HSE06 hybrid DFT run on SnK2Se3 (P-1) finished: calculated band gap = 2.60 eV
r²SCANh run on Hg2BeTe3 (Cc) finished: calculated band gap = 1.20 eV
HSEsol run on AlIn2N3 (P6_3mc) finished: calculated band gap = 1.60 eV
evGW0 run on Ba(ClO4)2 (Fddd) finished: calculated band gap = 10.45 eV
r²SCAN+rVV10 run on PbSb2O6-type SrSb2O6 finished: calculated band gap = 3.73 eV [expt.: band gap = 5.0 eV (powder, optical)]
r²SCAN+rVV10 run on Pb2GeTeSe2 (P3m1) finished: calculated band gap = 0.71 eV
r2SCAN meta-GGA run on WV3 (Fm-3m) finished: calculated band gap = 0.00 eV
HSE06 hybrid DFT run on TlBaVO4 (Pnma) finished: calculated band gap = 4.69 eV